DFT results

ε-InSe, at 6 GPa; HSE06+D3(BJ); theoretical lowest direct bandgap 1.448 eV; vs experiment: InSe (P-6m2) at ambient pressure: band gap 1.31 eV (4 K, near-band-edge photoluminescence peak)
Se5TaV (space group P-1); PBEsol; volume 21.1 A^3/atom
Ir9Nb2Ti (space group P-3m1); r2SCAN; formation energy from the elements -0.73 eV atom⁻¹
AlAsIn5N5 (space group P3m1); HSE06 (remark: doubtful: it includes the strain energy of another functional's geometry); formation energy from the elements -0.06 eV atom⁻¹
Cd4MgSSe4 (space group R3m); PBEsol0; theoretical band gap Eg 2.38 eV
C3Ca3Se (space group Cmmm), +1% uniaxial strain along [010]; r2SCAN; softest optical mode frequency at q = 0 (negative if unstable) 60.89 1/cm
Ge2HfTa2Ti (space group I4mm); PBEsol; volume 17.3 A^3/atom
KBaBi (space group F-43m); r2SCAN; formation energy from the elements -0.89 eV atom⁻¹